DFT results

Within DFT (PBE), orthorhombic FeRuCTe (No. 31) (remark: not the ground state) is found to have a magnetization M of 0.34 μB per atom.

Within DFT (PBEsol), tetragonal Cd2Cu3Co3N2 (No. 115) (under biaxial strain of +0.8% in the (001) plane) is found to have a magnetization M of 0.19 μB per atom.

Within DFT (PBE), monoclinic CuMg3O4 (No. 10) is found to have a magnetization M of 0.04 μB per atom.

LaTiAl2O6 (R32) (on the lattice of LaYAl2O6) was studied in DFT (PBE), where its magnetization M equals 0.10 μB per atom.

Within DFT (PBE), monoclinic vanadium dioxide (No. 14) (in the HfO2 lattice) is found to have a magnetization M of 0.33 μB per atom.

Within PBE+D3(BJ), trigonal SnVSe4 (No. 164) (ferromagnetic (10-10) planes stacked antiferromagnetically) is found to have a magnetization M of 0.00 μB per atom.

Within DFT (PBE), tetragonal InPt2Fe (No. 123) is found to have a magnetization M of 0.00 μB per atom.

Within HSE06 hybrid DFT, monoclinic H4NiO2BrCl (No. 8) is found to have a magnetization M of 0.22 μB per atom.

Within DFT (PBEsol), cubic TaFeSn2O6 (No. 225) (remark: not the ground state) is found to have a magnetization M of 0.49 μB per atom.

tetragonal TaTi2KO6 (No. 99) was studied in RPBE (remark: not the ground state), where its magnetization M equals 0.16 μB per atom.

hexagonal cesium manganese iodide (No. 194) (applied [1-100]–[0001] shear of +3.6%) was studied in DFT (PBEsol), where its magnetization M equals 0.00 μB per atom.

Within r2SCAN meta-GGA, trigonal VTiS4 (No. 164) (in the HfVS4 lattice) is found to have a magnetization M of 0.17 μB per atom.

NbCoCu (Imma) (+1.2% uniaxial strain along [001]) was studied in r2SCAN meta-GGA, where its magnetization M equals 0.73 μB per atom.

Within DFT (PBEsol), rhombohedral Mn3PdCo3 (No. 146) is found to have a magnetization M of 0.34 μB per atom.

orthorhombic InCr2Sc6 (No. 71) was studied in DFT (PBE), where its magnetization M equals 0.00 μB per atom.

Within DFT (PBE), orthorhombic NiCo2FeB2 (No. 42) (under biaxial strain of -1% in the (100) plane) is found to have a magnetization M of 0.66 μB per atom.

cubic MoMnBa2O6 (No. 225) (under biaxial strain of +3% in the (001) plane) was studied in HSE06 hybrid DFT, where its magnetization M equals 0.50 μB per atom.

antiperovskite Co3ZnC was studied in PW91, where its magnetization M equals 0.22 μB per atom.

Within DFT (PBE), orthorhombic Fe4Ba2P3Br3 (No. 38) is found to have a magnetization M of 0.88 μB per atom.

Within DFT (PBEsol), hexagonal VSeTe (No. 187) (under biaxial strain of -3.6% in the (0001) plane) is found to have a magnetization M of 0.26 μB per atom.

Within r2SCAN meta-GGA, orthorhombic Ni2CoMn3P3 (No. 38) is found to have a magnetization M of 1.06 μB per atom.

Within DFT (PBE), Pt2Fe3 (Immm) is found to have a magnetization M of 1.84 μB per atom.

AuMnC2O6 (R-3) (at 5 GPa) was studied in DFT-LDA, where its magnetization M equals 0.40 μB per atom.

Within HSE06 hybrid DFT, cubic perovskite SrFeO3 (Pm-3m) (spins ferromagnetic) is found to have a magnetization M of 0.80 μB per atom. As measured, SrFeO3 (Pm-3m) has a saturation moment per atom of 0.7 μB (in a saturating field, 4 K, pulsed-field magnetization along [111]).